Calculated properties

Task: estimate the PBE+D3 result for Yb2CdS4 thiospinel.
Answer: computed Eg 0.00 eV
In the lab, Yb2CdS4 (Fd-3m) shows a band gap of 2.4 eV (powder, 300 K, optical).

Task: estimate the revPBE+D3 result for Na2CdSnS4 in C2 (remark: it relaxed far from the starting structure).
Answer: computed Eg 1.09 eV

Task: estimate the r2SCANh result for rock-salt BaTe in Fm-3m.
Answer: computed Eg 2.48 eV

Task: estimate the r2SCANh result for Cd12Ge17B8O58 in P-4 (with r2SCAN cell and atomic positions).
Answer: computed Eg 3.57 eV
Experiment gives Cd12Ge17B8O58 (phase not stated) a band gap of 4.27 eV (powder).